First-principles data

| Compound | Space group | System | Theory | V/N [Å³/atom] | measured |
|---|---|---|---|---|---|
| rhombohedral NiCu4Al2 | R-3m | +0.8% [11-20] uniaxial strain | GGA-PBEsol | 12.1 | - |
| tetragonal La2Ir4GeSi3 | P-4m2 | - | r2SCAN meta-GGA | 17.9 | - |
| cubic Fe2Al3Ga | Fd-3m | - | BEEF-vdW | 13.6 | - |
| Sr6SbP5 | P31m | - | GGA-PBEsol | 29.1 | - |
| rhombohedral In3Al4AsBi6 | R3m | +0.8% [0001] uniaxial strain | GGA-PBEsol | 33.2 | - |
| trigonal Ti3Si3CN5 | P3m1 | - | GGA-PBEsol | 10.0 | - |
| anticotunnite Li2O | - | at a pressure of 8 GPa | GGA-PBEsol | 7.0 | Li2O (Fm-3m) at ambient pressure: volume 8.19 Å³/atom (diffraction) |
| V2InO6 | C2/m | - | GGA-PBEsol | 11.3 | - |
| orthorhombic LuCu2Si | Cmcm | (100) biaxial strain, ε = +1% | r2SCAN meta-GGA | 15.6 | - |
| hexagonal RbLiCrO4 | P6_3 | - | PET-OMat-S (machine-learned potential) | 17.2 | volume 16.89 Å³/atom (diffraction) |
| orthorhombic Zn2Pb2SSe2Te | Amm2 | - | GGA-PBEsol | 29.4 | - |
| BaSr2PdO5 | Immm | - | GGA-PBEsol | 15.0 | - |
| Al2B5N4As3 | Imm2 | - | PET-OMAD-S (machine-learned potential) | 12.1 | - |
| rhombohedral SrCaS2O8 | R-3 | +0.8% [0001] uniaxial strain | GGA-PBEsol | 12.8 | - |
| tetragonal Zr4FeNi | I422 | - | HSE06 hybrid DFT | 18.6 | - |
| tetragonal Fe14CoPt | I4/mmm | - | GGA-PBEsol | 11.4 | - |
| tetragonal Rb2CuAuC4 | P4/mmm | - | PET-MAD-S 1.6+D3(BJ) (machine-learned potential) | 24.9 | - |
| cubic Cu6PbWTe8 | F-43m | - | r2SCAN meta-GGA | 27.7 | - |
| monoclinic BaSBr | C2/m | - | r2SCAN meta-GGA | 33.9 | - |
| rhombohedral Pd3Se2 | R32 | - | HSEsol | 18.1 | - |
| Ca3In2O5Se | P4/mmm | - | GGA-PBEsol | 16.2 | - |
| orthorhombic TiV2Fe | Immm | - | HSE06 hybrid DFT | 12.9 | - |
| monoclinic Na7Ag5Sb4O16 | P2 | - | SevenNet-l3i5 (machine-learned potential) | 13.8 | - |
| orthorhombic Ta2AsP | Imm2 | Imm2 atomic arrangement with 17% mixed pairs | GGA-PBEsol | 16.3 | - |
| cubic Rh7Ag | Fm-3m | (001) biaxial strain, ε = -2.4% | HSE06 hybrid DFT | 13.6 | - |
| tetragonal MnN | I4/mmm | - | TM | 8.9 | - |
| Mg2Hg4SSe5 | P3m1 | - | GGA-PBEsol | 27.5 | - |
| SnPt3S3Se5 | Pm | -1% biaxial strain in the (001) plane | rev-vdW-DF2 | 21.3 | - |
| orthorhombic Ag3Cu3Pt | Cmcm | (100) biaxial strain, ε = +0.5% | EAM (force field) | 14.4 | - |
| tetragonal Np2Rh2In | P4/mbm | - | rVV10 | 21.7 | - |
| monoclinic BaBiO3 | C2/m | - | HISS | 16.2 | volume 16.42 Å³/atom (diffraction) |
| tetragonal PdAu6In | I4/mmm | - | r2SCAN meta-GGA | 17.5 | - |